DFT results

Compound & Symmetry & System & measured & Functional & Remark & Result \\
\hline
4H-Ge & P63/mmc & - & Ge (Fd-3m): volume = 22.63 Å³/atom (diffraction) & PET-MAD-S 1.6 (machine-learned potential) & - & V/N 23.0 Å^3/atom \\
LaIrZn & - & (11-20)-oriented film, about 11 Å thick, with platinum in place of the outermost iridium & - & HSE03 & doubtful: this k-mesh is coarse for a metal & electron work function 3.35 eV \\
Mg6ZnAl & P-6m2 & neutral point defect V_Al, 48-atom host supercell, chemical potentials taken from the elemental phases & - & SG4 & - & E_form 0.67 eV \\
Ti2Mo2S7Te & P3m1 & neutral point defect Te_S (site 6 of 7), simulation box of 36 atoms & - & rVV10 & - & near-Fermi-level density of states (DOS, window half-width ≈ 0.4 eV) 0.425 states/eV per atom; maximum local spin moment 0.000 μ_B \\
AgHg2BSe4 & I-4 & point defect K_Ag, site fraction 1/4 & - & BEEF-vdW & doubtful: it includes the strain energy of another functional's geometry & ΔE_sub -0.93 eV \\
Ti2PtNiGe2 & P-4m2 & point defect Bi_Ge, site fraction 1/8 & - & r2SCAN meta-GGA & - & lattice constant a 4.107 Å; lattice parameter c 5.920 Å; average nearest-neighbor distance at the 10-coordinate dopant site 2.843 Å; relative change in volume per atom 2.786 % \\
YSeO3F (010) surface & P21/m & 7.0 Å thick & - & HSE06 hybrid DFT & - & computed band-gap energy 5.76 eV \\
HgTl4S2 (100) surface & P-1 & 11.6 Å thick & - & HSE06 hybrid DFT & - & ionization energy 4.63 eV \\